Computed values

cubic KLaHf2O6 (space group Fm-3m, no. 225) by DFT (PBE) => average volume per atom 14.1 A^3/atom
ζ-Nb2O5, nitrogen replacing oxygen (next to 1 Nb), 1 in 20 by DFT (PBE) => cell length a 12.88 Å, b lattice parameter 4.963 Å, c-axis length 5.672 Å, average distance from the dopant atom to the nearest neighboring atom 1.909 Å, ΔV_atom/V_atom 0.938 %
ZrSSe (space group Cm) by DFT-LDA (remark: doubtful: it includes the strain energy of another functional's geometry) => formation energy from the elements -1.57 eV atom⁻¹
orthorhombic Ag2NiSn (100) (space group Pmn21, no. 31), 6.8 Å film by PET-OMat-S (machine-learned potential) => surface formation energy 0.70 J/m²
MgSn4GeO6, sheet by DFT (PBEsol) (remark: doubtful: the cell and its end members may not have kept one structure) => ΔE_mix vs. isostructural 2D MgSn5O6 and 2D MgGe5O6 1.804 meV atom⁻¹
orthorhombic In2AlGa5 (space group Fmmm, no. 69), mercury replacing gallium (12-fold site), 20% Hg by PBE+D3 => D(E) averaged from about 0.4 eV below to about 0.4 eV above EF 0.405 states/eV per atom
monoclinic TiNbGe2Si2 (100) (space group C2, no. 5), 4.3 Å film by DFT (PBEsol) => D(E) averaged from about 0.2 eV below to about 0.2 eV above EF 0.516 states/eV per atom
monoclinic GeSi11 (space group Cm, no. 8), neutral silicon vacancy (site 11 of 11), 36-atom cell by DFT (PBEsol) (remark: doubtful) => total magnetization of the cell 0.499 μB, largest on-site spin moment 0.084 μB
monoclinic MnFe6 (100) (space group C2/m, no. 12), 13.3 Å film by DFT (PBE) => E_vac − EF 4.23 eV
CoCu (space group P-6m2) by DFT (PBE) (remark: without LO-TO splitting) => highest Γ-point phonon frequency 259 cm⁻¹
ZrNiSi2 (space group Pmn21), (100) surface, 5.8 Å film by DFT-LDA => D(E) averaged from about 0.2 eV below to about 0.2 eV above EF 0.642 states/eV per atom
tetragonal Th2Al (101) (space group I4/mcm, no. 140), 11.2 Å film by r²SCAN+SOC => E_vac − EF 3.16 eV
brucite-type H2MnO2, sheet, 1 layer by LDA+U (remark: not the ground state) => calculated VBM–CBM gap 1.30 eV
Tl2As2TiS6 (space group P-3), (10-10) surface, 11.4 Å film by DFT (PBE) => E_vac − E_CBM 3.91 eV
GaS, neutral sulfur-on-gallium antisite defect in a sheet, 36-atom cell by r²SCAN+rVV10 => calculated widest gap in the density of states around EF 1.410 eV, calculated E_LUMO − E_HOMO 0.321 eV
rhombohedral InGaAl2Se6 (space group R3, no. 146) by r2SCAN meta-GGA (remark: doubtful: it includes the strain energy of another functional's geometry) => formation energy from the elements -0.73 eV atom⁻¹
rhombohedral BP (11-20) (space group R-3m, no. 166), 6.4 Å film by DFT (PBEsol) => E_vac − E_CBM 4.89 eV
BaCu2S2 (space group I4/mmm), (100) surface, 7.7 Å film by DFT (PBE) (remark: doubtful: it includes the strain energy of another functional's geometry) => surface formation energy 0.61 J/m²
rock-salt MnO (space group Fm-3m) by DFT (PBEsol) (remark: not the ground state) => D(E) averaged from about 0.4 eV below to about 0.4 eV above EF 0.510 states/eV per atom, DOS spin polarization near EF 25.53 %, largest on-site spin moment 4.124 μB; vs experiment: ordered moment = 4.61 μB (for Mn, at 2 K, by neutron diffraction, on a powder)
GaAlAsSb (space group P3m1) by MACE-MPA-0 (machine-learned potential) => formation energy from the elements -0.28 eV atom⁻¹
HfSSe (space group P-6m2), Cl substituting for Se, 1 in 8 by r²SCAN+D3(BJ) => energy of substitution -0.92 eV
wurtzite AlN (space group P63mc), (10-10) surface, 8.1 Å film by DFT-LDA => IP 5.89 eV; vs experiment: AlN (P63mc): ionisation energy = 9.5 eV (air-exposed epitaxial film, unchanged after sputter and anneal, synchrotron ARUPS)
AlNi, (110) film, about 10 Å thick, with W for the outermost Al by DFT (PBE) => mean nearest-neighbour distance 2.481 Å, distance between the outermost atomic planes 8.579 Å, substituent–host nearest-neighbor distance in the film 2.523 Å
CrB-type ZrSi by DFT (PBEsol) => average volume per atom 17.2 A^3/atom; vs experiment: volume = 17.49 Å³/atom (diffraction)
Mo2ReS3Se3 (space group Cm), sheet, 1 layer by r²SCAN+D3(BJ) (remark: doubtful) => E_vac − EF 4.16 eV
tetragonal Be3Ni (100) (space group I4/mmm, no. 139), 9.4 Å film by PET-OMat-S (machine-learned potential) => surface formation energy 2.33 J/m²
HgSiCSe, neutral selenium-on-silicon antisite defect in a sheet, under +1.5% of biaxial strain in its plane, 36-atom cell by DFT (PBE) (remark: doubtful) => E_vac − EF 4.06 eV
TiSnSe4, bismuth replacing selenium (next to 1 Sn and 2 Ti) in a sheet, 4.17% Bi by DFT (PBE) => D(E) averaged from about 0.4 eV below to about 0.4 eV above EF 0.272 states/eV per atom
tetragonal FeCo2Ni (110) (space group P4/mmm, no. 123), 3.5 Å film by vdW-DF-cx => D(E) averaged from about 0.2 eV below to about 0.2 eV above EF 1.367 states/eV per atom, DOS spin polarization near EF -70.37 %, largest on-site spin moment 2.882 μB
hexagonal YGa2 (space group P6/mmm, no. 191) by DFT-LDA => D(E) averaged from about 0.4 eV below to about 0.4 eV above EF 0.459 states/eV per atom
monoclinic Sn4SSe7 (space group Pm, no. 6) by PBE+D3(BJ) => formation energy from the elements -0.39 eV atom⁻¹
monoclinic Hf4PtS8Se2 (space group Cm, no. 8) by HSE06@PBE => calculated smallest valence-to-conduction band gap at the same k-point 1.657 eV